Formula; Space group; Functional; Volume [Å³ per atom]; observed
layered perovskite Sr2RuO4; I4/mmm; vdW-DF-cx; 13.4; volume = 13.56 Å³/atom (diffraction)
CsPbI2Br; Pnma, orthorhombic; rev-vdW-DF2; 44.8; CsPbI2Br (P21/m): volume = 48.16 Å³/atom (295 K, diffraction)
Rb3Nb2AsSe11; Cc; LAK; 31.2; volume = 29.12 Å³/atom (diffraction)
strontianite (SrCO3); Pnma; PBEsol; 12.7; volume = 12.84 Å³/atom (diffraction)